Calculated properties

cubic Be3MgSe4 in P-43m, -1.5% (001) biaxial strain by r2SCAN -> me* 0.41 m0
trigonal TiTa2SiC4 in P3m1 by PBEsol -> minimum optical phonon frequency ω_min at the Γ point (imaginary modes negative) 68.08 cm⁻¹
orthorhombic AlFeMn14 in Amm2 by r2SCAN (remark: doubtful) -> ΔEf 0.12 eV per atom
cubic Ni3SnS4 in P-43m by PET-OMat-S (machine-learned potential) -> longitudinal sound speed in the polycrystalline material 3.601 km s⁻¹, aggregate shear-wave velocity VS 1.873 km s⁻¹, Debye characteristic temperature from elastic data 240.1 K
rhombohedral CuAg3Se2 in R32, -1.5% biaxial strain parallel to (11-20), zero out-of-plane strain by HSE06 -> calculated direct band gap 0.790 eV, strain energy per atom 4.460 meV/atom, average of the two in-plane principal stresses (tension taken as positive) -2.296 GPa
tetragonal AlCo2Ti in P4/mmm by LAK (remark: doubtful: it includes the strain energy of another functional's geometry) -> ΔEf -0.29 eV per atom; vs experiment: AlCo2Ti (Fm-3m): formation enthalpy -220 kJ/mol (powder, 298 K, high-temperature direct synthesis calorimetry)
Mg2SnZnO4 in P2/m, at 16 GPa by BLYP+D3 -> me* 0.45 m0
triclinic C18H12ClN3O3 in P-1, at 2 GPa by rVV10 -> largest Cl–ligand distance in the first coordination shell 1.760 Å, volume change -9.411 %
trigonal Fe5Ge in P-3m1, -1% (11-20) biaxial strain by PBEsol -> unit cell dimension a 3.954 Å, lattice constant c 4.829 Å, ρ_calc 8.863 g/cm3, avg. NN distance rNN 2.387 Å, shortest Fe–neighbor distance in the first coordination shell 2.374 Å, largest Fe–ligand distance in the first coordination shell 2.856 Å
AsF3 in P63/mmc by TASK -> calculated band gap 3.77 eV
rhombohedral MoCu2Cl6 in R-3 by LDA -> DOS within ~0.2 eV of EF 0.477 states/eV per atom, spin polarization ratio near the Fermi energy 99.98 %, largest local magnetic moment (spin contribution) 1.638 μ_B
CuAu-I-type MnPt, +3% (100) biaxial strain by PBEsol -> net magnetic moment μ 0.00 μ_B/atom
orthorhombic PdPt2Fe8Mn in Amm2, shear strain of +6.75% between the [001] and [010] directions by HSE06 (remark: not the ground state) -> net magnetic moment μ 2.49 μ_B/atom
orthorhombic MnPt2Fe in Pmmm by rVV10 (remark: not the ground state) -> net magnetic moment μ 1.86 μ_B/atom
CaSeO3 in P21/c, +0.75% biaxial strain in the (010) plane by LAK -> calculated band gap 4.85 eV
monoclinic AuCuY2Mg3 in C2, ordered C2 structure by PBEsol -> ρ_calc 5.363 g/cm3, avg. NN distance rNN 2.829 Å, unit cell dimension a 8.262 Å, cell parameter along the b axis 20.46 Å, lattice constant c 5.642 Å, lattice parameter β (conventional cell) 95.28 deg